We ran PET-MAD-S 1.6 (machine-learned potential) on R-Nb2O5 (C2/m, monoclinic) (-0.75% equibiaxial strain in (100)) and found that its mean atomic volume is 13.9 A^3/atom. In the lab, unstrained Nb2O5 (C2/m) shows a volume of 14.64 Å³/atom (diffraction).